| Formula | Theory | Result | experimental value |
|---|---|---|---|
| PbO-type FeTe | revTPSS | E$_{f}$ -0.05 eV atom⁻¹ | - |
| mullite-type Bi$_{2}$Ga$_{4}$O$_{9}$ | B3LYP | calculated band-gap energy 4.69 eV | band gap = 2.75 eV (powder) |